First-principles data

Compound & Symmetry & System & Functional & Result & measured \\
\hline
La4Ti3O12 & R-3 & - & DFT-r2SCAN & theoretical minimum direct band gap 3.44 eV & band gap 3.95 eV (powder, diffuse reflectance onset) \\
Ba2AgGa7 & P-4m2 & - & Meep, on r2SCAN & WGP ER (λ = 365 nm) 29.1 dB; optical transmission through the wire-grid polarizer (WGP) at 365 nm 70 % & - \\
InAl2P3 & Imm2 & - & DFT-r2SCAN & electronic dielectric permittivity ε_el (r2SCAN meta-GGA) 7.97 & - \\
Ag6BiF12 & R-3 & - & DFT-r2SCAN & mean atomic volume 15.5 Å³ per atom & - \\
Au3TiTe4 & P-43m & (100) facet & r2SCAN+rVV10 & surface formation energy 0.45 J m-2 & - \\
Cu5Cr2O10 & P-1 & temperature: 300 & Boltzmann equation in PET-OMat, on a structure that the potential relaxed and DFT didn't & mean relative phonon linewidth at 300 K (BTE, machine-learning potential) 18.06 % & - \\
PbNi2V2O8 & I41cd & - & HSE06, on the structure from r2SCAN+U, of the electrons alone, at long wavelengths & optical anisotropy Δn 0.071; optical refractive index 2.177 & - \\
ZrCu4Ag & F-43m & (331) facet & DFT-r2SCAN & surface formation energy 1.91 J m-2 & - \\
ZnCo3Fe8O16 & P1 & - & r2SCAN+U with independent particles and r2SCAN+U's gap & polarization anisotropy of the absorption onset 0.10 eV; high-frequency dielectric constant ε_∞ in the independent-particle approximation 5.60; α at λ = 589 nm 1.67 per μm; theoretical maximum solar cell efficiency for a film 50 nm thick 8.7 % & - \\
Sn3Te & P4/mmm & - & r2SCAN+rVV10 & width of the photon-energy interval showing hyperbolic behaviour 0.00 eV; C* value in CIELAB colour space 1; CIELAB lightness 91; a* (+ red, − green) 0.00; colour coordinate b* -1; minimum plasma energy over polarizations 6.40 eV & - \\
Ba5Zn3Ga2Pb & P-6m2 & - & DFT-r2SCAN & magnetic moment 0.00 Bohr magnetons per atom & - \\
LuZr2N3 & Immm & - & the Boltzmann equation for a metal (on r2SCAN's electron-phonon coupling, with PBEsol's spin-orbit correction) & r2SCAN electron mean free path at 300 K, including any spin-orbit correction 6.6 nm; phonon contribution to the electrical resistivity at 300 K 15.64 uOhm cm; r2SCAN square-wire resistivity ρ (w = 8 nm, T = 300 K, any SOC correction included) 23.0 uOhm cm; electron transport relaxation time τ_tr at 300 K (Drude model, r2SCAN, incl. any SOC correction) 6.7 fs; resistivity anisotropy ρ_max/ρ_min (r2SCAN, with any spin-orbit correction) 1.35; electrical resistivity due to phonon scattering at 300 K in the direction of highest conductivity (r²SCAN plus any spin-orbit coupling correction) 14.15 uOhm cm & - \\
TlGaSi2O6 & I41/a & - & DFT-r2SCAN & mass per unit volume 4.62 g/cm3; decomposition energy (negative if stable) -2 meV atom⁻¹; cohesive energy of the solid 5.62 eV per atom & - \\
AgAlSiO4 & R3c & - & DFT-r2SCAN & piezoelectric d coefficient for hydrostatic loading 0.3 pC/N; minimum principal piezoelectric strain coefficient for a field along the polar axis -2.01 pC/N; maximum shear piezoelectric coefficient 6.8 pC/N; max. thickness-shear k² 3.9 % & - \\
Cs3AuSn4 & Pmmn & - & DFT-r2SCAN & magnetic moment 0.00 Bohr magnetons per atom & - \\
BaTi2Nb2O6 & I4/mmm & - & DFT-r2SCAN & formation energy -2.88 eV per atom & - \\
kesterite Ag2ZnSiSe4 & - & - & DFT-r2SCAN & formation energy -0.47 eV per atom & - \\
CsTlMnCl4 & P4/nmm & - & r2SCAN+U & compression modulus 23 GPa & - \\
VSbO5 & C2/c & - & r2SCAN+U & theoretical minimum direct band gap 2.52 eV & - \\
chalcopyrite magnesium silicon arsenide & - & - & DFT-r2SCAN & electron density-of-states effective mass 0.36 mₑ; DOS effective mass m_d* for holes 0.41 mₑ; smallest splitting between the lowest and next conduction bands near the conduction band minimum 0.67 eV; lightest principal electron mass 0.34 mₑ; effective electron mass m_n* in the direction of largest mass 0.41 mₑ; splitting between the spin-up and spin-down conduction band minima 0.00 eV & - \\
Dy3Al4 & P-4m2 & - & DFT-r2SCAN & compression modulus 65 GPa & - \\
spinel cadmium thioaluminate & - & - & DFT-r2SCAN & mass per unit volume 3.58 g/cm3; decomposition energy (negative if stable) 23 meV atom⁻¹; cohesive energy of the solid 4.01 eV per atom & density 3.65 g/cm³ (spinel, high-pressure phase, made at 4.5 GPa and 400 C, X-ray density) \\
Bi2MnScO6 & P21/c & - & DFT-r2SCAN & formation energy -2.07 eV per atom & - \\
Na12LiIn6 & R-3 & - & r2SCAN+rVV10, from the optical spectrum & Drude plasma frequency 2.24 eV & - \\
silver tellurite (Ag2TeO3) & P21/c & - & G0W0 from r2SCAN & theoretical smallest vertical QP gap minus fundamental QP gap (G₀W₀ without e–h interaction) 0.21 eV & - \\
Ag2MgGeS4 & I-4 & - & DFT-r2SCAN & compression modulus 60 GPa & - \\
copper(I) telluride (Cu2Te) & C2/m & - & r2SCAN+rVV10 & magnetic moment 0.00 Bohr magnetons per atom & - \\
cubic CaZrF6 & Fm-3m & - & DFT-r2SCAN & mean atomic volume 19.4 Å³ per atom & - \\
Ca3(BO3)P & P63/mmc & - & DFT-r2SCAN & mean atomic volume 16.4 Å³ per atom & - \\
Tc2N & P63/mmc & - & DFT-r2SCAN & r2SCAN square-wire resistivity ρ (w = 8 nm, T = 300 K, any SOC correction included) 28.6 uOhm cm; electron transport relaxation time τ_tr at 300 K (Drude model, r2SCAN, incl. any SOC correction) 6.8 fs; electrical resistivity due to phonon scattering at 77 K in the Ziman approximation, using r2SCAN with any correction for spin-orbit interaction 2.15 uOhm cm; ω_p (r2SCAN + SOC correction, if any) 5.35 eV; (1/ρ)(dρ/dT) of the phonon-limited resistivity at 300 K in r2SCAN with any SOC correction 0.422 % per K; resistivity anisotropy ρ_max/ρ_min (r2SCAN, with any spin-orbit correction) 1.14 & - \\
PbTi3O7 & P21/m & temperature: 300 & DFT-HSE06 & BTE-calculated κ_latt in the direction of easiest heat flow at 300 K (DFT-HSE06) 3.87 W/(m·K); isotopically pure mean κ_L at 300 K (HSE06, BTE) 2.60 W/(m·K); relative contribution of four-phonon processes to the scattering of heat-carrying modes at 300 K, from the Boltzmann transport equation with HSE06 13.6 %; phonon mean free path at which the normalized cumulative κ_L reaches 0.5 (BTE with HSE06, T = 300 K) 4.3 nm; 300 K lattice thermal conductivity (LTC) along a from the Peierls–Boltzmann equation using HSE06 2.26 W/(m·K); phononic thermal conductivity κ_ph parallel to the crystallographic b axis at 300 K from the BTE at the HSE06 level 3.87 W/(m·K) & - \\
potassium metaarsenate (KAsO3) & P212121 & (001) facet & DFT-r2SCAN & surface formation energy 0.15 J m-2 & - \\